Computed values

At the SevenNet-l3i5 (machine-learned potential) level, Sn₄Si₃C (Cm) shows a volume of 25.1 Å³ per atom.
At the r²SCAN level, V₂AuS₄ (Imm2) shows a volume of 19.0 Å³ per atom.
At the r2SCAN+D3(BJ) level, HfZrSSe₃ (Cm) shows a volume of 24.7 Å³ per atom.
According to GGA-PBEsol, Ag₂GeO₃ (Cmc2₁) has a volume of 13.9 Å³ per atom.
At the SevenNet-0 (machine-learned potential) level, NaCrSe₂ (R3m) shows a volume of 21.2 Å³ per atom. As measured, NaCrSe2 (R-3m) has a volume of 20.34 Å³/atom (4 K, diffraction).
At the HISS level, Ba₃Sr₅Ca₂Zn₂ (Imm2) shows a volume of 48.5 Å³ per atom.
According to GGA-PBEsol, Ba₈LaYO₁₀ (P4) has a volume of 19.3 Å³ per atom.
According to HSE, Ru₄Co₄Au (I4/mmm) has a volume of 12.3 Å³ per atom.
According to GGA-PBEsol, NiSnSb2 (P3m1) has a volume of 27.4 Å³ per atom.
At the MACE-MPA-0 (machine-learned potential) level, Cu₅AgZnO₈ (Immm) shows a volume of 13.3 Å³ per atom.
At the r²SCAN level, Si₃GeC₆ (Cm) shows a volume of 9.9 Å³ per atom.
At the PET-MAD-S 1.6 (machine-learned potential) level, SrPdAuSi2 (I-4m2) shows a volume of 19.1 Å³ per atom.
According to TM, Cs₂PoI₆ (Fm3̄m) has a volume of 45.0 Å³ per atom. Experiment gives it a volume of 45.52 Å³/atom (diffraction).
At the GGA-PBEsol level, GaFe₃N₄ (P4̄3m) shows a volume of 9.8 Å³ per atom.
According to PET-OMAD-S (machine-learned potential), Hg₂Zn₃SeS₃Te (Pm) has a volume of 23.9 Å³ per atom.
At the rev-vdW-DF2 level, CrAlSe₃ (Cmc2₁) shows a volume of 22.3 Å³ per atom.
At the GGA-PBEsol level, Cr4SnS8 (F-43m) shows a volume of 19.2 Å³ per atom.
According to MS0, V₆CoRh (Pm3̄) has a volume of 12.8 Å³ per atom.
According to r²SCAN, CeSnS₄ (P4/mmm) has a volume of 23.0 Å³ per atom.
At the MACE-MPA-0 (machine-learned potential) level, Rb3LiAg2Sb2 (Pm) shows a volume of 35.7 Å³ per atom.
At the PET-OMat-S (machine-learned potential) level, Ti12Mo2FeNi (Cmmm) shows a volume of 15.9 Å³ per atom.
At the GGA-PBEsol level, La₃YNi₁₄ (R3m) shows a volume of 14.1 Å³ per atom.
According to HSE, Hf₃ZrNb₂V₂N₈ (P1) has a volume of 10.8 Å³ per atom.
At the HSE level, TiTa₃Nb₂Ge₃ (R3) shows a volume of 17.9 Å³ per atom.